First-principles data

Crystal & Space group & System & Functional & Result & measured \\
\hline
SrBi2O4 & C2/m & - & r2SCAN+D3(BJ) & unit-cell parameter a 19.27 Å; lattice constant b 4.328 Å; lattice constant c 6.036 Å; ρ_calc 7.532 g cm⁻³; mean NN distance 2.126 Å; cell angle beta (conventional cell) 93.90 degrees & a = 19.301, b = 4.356, c = 6.105 Å (X-ray powder diffraction, on the paper's own axes), density 7.392 g/cm³ (from XRD lattice parameters) \\
NbIrCo & P6_3/mmc & +2.4% [11-20] uniaxial strain & r²SCAN & unit-cell parameter a 4.228 Å; lattice constant c 5.323 Å; ρ_calc 13.64 g cm⁻³; mean NN distance 2.509 Å; minimum distance from Co to its nearest neighbors 2.433 Å; first-shell Co bond distance (max.) 2.825 Å & - \\
SnZnS2 & R3m & - & rev-vdW-DF2 & unit-cell parameter a 3.829 Å; lattice constant c 23.29 Å; ρ_calc 4.183 g cm⁻³; mean NN distance 2.437 Å & - \\
magnesium aluminate (MgAl2O4) & Cmcm & +0.5% [001] uniaxial strain & r²SCAN & unit-cell parameter a 2.773 Å; lattice constant b 9.158 Å; lattice constant c 9.419 Å; ρ_calc 3.950 g cm⁻³; mean NN distance 1.901 Å; minimum distance from Mg to its nearest neighbors 2.017 Å & MgAl2O4 (Cmcm): a = 2.79, b = 9.213, c = 9.397 Å (single crystal, single-crystal X-ray diffraction, on the paper's own axes); unstrained MgAl2O4 (spinel, Fd-3m): density 3.57 g/cm³ (polycrystal, Raytran spinel) \\
CsSrH2F & P4/mmm & - & r²SCAN & unit-cell parameter a 4.846 Å; lattice constant c 4.767 Å; ρ_calc 3.583 g cm⁻³; mean NN distance 2.602 Å; minimum distance from F to its nearest neighbors 2.383 Å; first-shell F bond distance (max.) 2.383 Å & - \\
BaTeS2 & P4mm & - & r²SCAN & unit-cell parameter a 5.192 Å; lattice constant c 4.239 Å; ρ_calc 4.781 g cm⁻³; mean NN distance 2.822 Å; average distance d_avg from S to the 2 nearest atoms 2.657 Å & - \\
Ti2Rh2AsP & P-4m2 & - & r²SCAN & unit-cell parameter a 4.092 Å; lattice constant c 5.797 Å; ρ_calc 6.970 g cm⁻³; mean NN distance 2.499 Å & - \\
Sr2LaNbO6 & R-3 & - & r²SCAN & unit-cell parameter a 6.069 Å; lattice constant c 14.34 Å; ρ_calc 5.479 g cm⁻³; mean NN distance 2.140 Å; shortest distance between niobium and a neighbouring atom 2.003 Å & - \\
YNiCuZn & R3m & - & r²SCAN & unit-cell parameter a 4.154 Å; lattice constant c 13.54 Å; ρ_calc 6.807 g cm⁻³; mean NN distance 2.516 Å & - \\
MgCd2S3 & P3m1 & - & PBEsol & unit-cell parameter a 4.086 Å; lattice constant c 9.973 Å; ρ_calc 3.977 g cm⁻³; mean NN distance 2.484 Å; minimum distance from Cd to its nearest neighbors 2.516 Å; first-shell Cd bond distance (max.) 2.528 Å & - \\
CsKBrI & R3m & +1% [0001] uniaxial strain & r²SCAN & unit-cell parameter a 5.036 Å; lattice constant c 25.50 Å; ρ_calc 3.370 g cm⁻³; mean NN distance 3.501 Å; minimum distance from Br to its nearest neighbors 3.405 Å; first-shell Br bond distance (max.) 3.644 Å & - \\
KClF & I4/mmm & - & HSE06 & unit-cell parameter a 3.806 Å; lattice constant c 18.93 Å; ρ_calc 2.266 g cm⁻³; mean NN distance 2.386 Å; average distance d_avg from K to the 5 nearest atoms 2.686 Å & - \\
Zr3SnO8 & P-43m & - & HSE06 & unit-cell parameter a 5.110 Å; ρ_calc 6.475 g cm⁻³; mean NN distance 2.057 Å & - \\
D019 MoIr3 & - & - & r²SCAN & unit-cell parameter a 5.503 Å; lattice constant c 4.387 Å; ρ_calc 19.42 g cm⁻³; mean NN distance 2.707 Å; average distance d_avg from Ir to the 12 nearest atoms 2.729 Å & a = 5.487, c = 4.385 Å (MgCd3 type) \\
MgCuF4 & P2_1/c & - & HSE06 & unit-cell parameter a 5.460 Å; lattice constant b 4.638 Å; lattice constant c 5.725 Å; ρ_calc 4.016 g cm⁻³; cell angle beta (conventional cell) 110.8 degrees; average distance d_avg from Mg to the 6 nearest atoms 2.006 Å & - \\
CsH2N & Cm & - & HSE06 & unit-cell parameter a 7.628 Å; lattice constant b 4.993 Å; lattice constant c 4.377 Å; ρ_calc 3.146 g cm⁻³; mean NN distance 1.516 Å; cell angle beta (conventional cell) 109.4 degrees & CsH2N (tetragonal, P4/nmm): density 3.7 g/cm³ (298 K) \\